Simulation summary

## Bi2Te3 (Fdd2), +2% biaxial strain in the (100) plane
PET-OMat-S (machine-learned potential) results
remark: doubtful: it relaxed to a cell whose proportions differ from the given one's by over 8%
volume: 40.2 Å³ per atom
observed: unstrained Bi2Te3 (R-3m): volume = 33.87 Å³/atom (diffraction)

## ZrNbGa$_{4}$ (P6/mmm)
HSE12 results
computed electronic band gap: 0.00 eV

## HgGa$_{4}$As$_{4}$S (R3m)
PBEsol+D3 results
remark: doubtful: the gap is so narrow that the bands may be inverted
hole conductivity effective mass (directional harmonic mean): 0.058 mₑ

## Y$_{3}$GaO (Pm-3m)
hybrid DFT (HSE06) results
near-Fermi-level density of states (DOS, window half-width ≈ 0.2 eV): 0.431 states/eV per atom

## Rb$_{2}$CuCl$_{3}$ (I4/mmm)
DFT (PBEsol) results
computed electronic band gap: 1.47 eV

## Ti$_{5}$Se$_{6}$ (R-3m)
r2SCAN+rVV10 results
volume: 19.1 Å³ per atom

## CuLaPd (P-62m)
DFT (PBEsol) results
near-Fermi-level density of states (DOS, window half-width ≈ 0.2 eV): 0.517 states/eV per atom

## Bi$_{2}$Sb$_{4}$O$_{8}$BrCl (I4/mmm), constrained to the In$_{2}$Sb$_{4}$O$_{8}$BrCl lattice
DFT (r2SCAN) results
bulk modulus K: 110 GPa